Calculated properties

C6H5O3PSn [Cc]
functional: r²SCAN+rVV10
mean atomic volume: 11.5 Å³ per atom
experimental value: volume = 12.30 Å³/atom (293 K, diffraction)